PBEsol run on tetragonal LaTiAl₂O₆ (space group P4/mmm, no. 123) finished: net moment = 0.10 μB per atom
r²SCAN+SOC run on WCo4Al5 (space group P4/mmm) finished: net moment = 0.10 μB per atom
r2SCAN run on monoclinic MnFe₄ (space group C2/m, no. 12), biaxially strained by +3.6% in the (001) plane, cell otherwise fixed finished: net moment = 2.78 μB per atom
r2SCAN run on Ru3Ga (space group Fm-3m) finished: net moment = 0.65 μB per atom
r2SCAN run on tetragonal VCrPt₆ (space group P4/mmm, no. 123), -1.5% equibiaxial strain in (001) finished: net moment = 0.53 μB per atom
r2SCAN run on Sr2HfRuO6 (space group C2/m), at 10 GPa finished: net moment = 0.20 μB per atom
HSE06 run on tetragonal YbFe₂Ge₂ (space group I4/mmm, no. 139), spin-polarized, FM finished: net moment = 1.23 μB per atom
mBEEF run on rhombohedral TiAlO₃ (space group R3̄, no. 148), +1.5% equibiaxial strain in (0001) finished: net moment = 0.20 μB per atom
LDA run on cubic Co₇Pt (space group Fm3̄m, no. 225), +2% equibiaxial strain in (001) finished: net moment = 1.46 μB per atom
OFR2 run on cubic Co₂AlSi (space group Fm3̄m, no. 225), ferromagnetic (110) planes stacked antiferromagnetically finished: net moment = 0.00 μB per atom
TPSS run on tetragonal MnPd₅Si (space group P4/mmm, no. 123) finished: net moment = 0.58 μB per atom
LDA run on triclinic C₆H₈Cl₆Cu₂N₄ (space group P1̄, no. 2), -1.6% equibiaxial strain in (001) (remark: not the ground state) finished: net moment = 0.01 μB per atom
PBEsol run on orthorhombic MnFe₅PtCo (space group Amm2, no. 38), external pressure of 5 GPa finished: net moment = 2.18 μB per atom
r2SCAN run on Pt2FeSi (space group Fmmm) finished: net moment = 0.71 μB per atom
LDA run on tetragonal La₂Ni₃MnGe₄ (space group P4̄m2, no. 115) finished: net moment = 0.25 μB per atom
PBEsol run on trigonal RbCrS₂O₈ (space group P3̄, no. 147), [0001]–[11̄00] shear strain: +1.2% finished: net moment = 0.25 μB per atom [experiment: unstrained RbCrS2O8 (P-3): saturation moment per atom 0.25 μB (powder, 1.8 K, magnetisation against field)]
WC run on Ni2FeAl (space group Fm-3m) finished: net moment = 0.81 μB per atom
r2SCAN run on MnFe4Pt3 (space group Pm), +1% biaxial strain in the (001) plane finished: net moment = 0.00 μB per atom
r2SCAN run on MgVO3 (space group R-3), spins alternating (10-10) planes finished: net moment = 0.00 μB per atom
optPBE-vdW run on orthorhombic IrF₄ (space group Fdd2, no. 43), +1% equibiaxial strain in (100) finished: net moment = 0.20 μB per atom
SCAN+rVV10 run on HfZrFe4 (space group P-3m1), on the lattice of HfTiFe4 finished: net moment = 1.18 μB per atom
PBEsol run on Cu4As6N12O (space group I-43m), at 3 GPa finished: net moment = 0.09 μB per atom
HSE06 run on rhombohedral MnAl₂SnO₆ (space group R3, no. 146) finished: net moment = 0.50 μB per atom
r²SCAN+rVV10 run on tetragonal NaLi₂MoO₄ (space group I4̄2m, no. 121) finished: net moment = 0.12 μB per atom
r2SCAN run on rhombohedral NaTbSe₂ (space group R3̄m, no. 166) finished: net moment = 1.50 μB per atom
r2SCAN run on trigonal NbMn₈Co₃ (space group P3m1, no. 156) (remark: doubtful) finished: net moment = 1.69 μB per atom
r²SCAN+SOC run on HfMnRhFe (space group F-43m) finished: net moment = 1.35 μB per atom
GAM run on monoclinic CaFeOSe (space group P2₁, no. 4) finished: net moment = 0.00 μB per atom
rVV10 run on monoclinic Ti₂I₅Br (space group Cm, no. 8) finished: net moment = 0.25 μB per atom
SCAN+rVV10 run on tetragonal Fe₂ZnGa (space group I4/mmm, no. 139) finished: net moment = 0.00 μB per atom
r2SCAN run on trigonal CoRuF₆ (space group P312, no. 149) finished: net moment = 0.62 μB per atom
HSE06 run on rhombohedral MgGd₃O (space group R3̄m, no. 166) finished: net moment = 0.00 μB per atom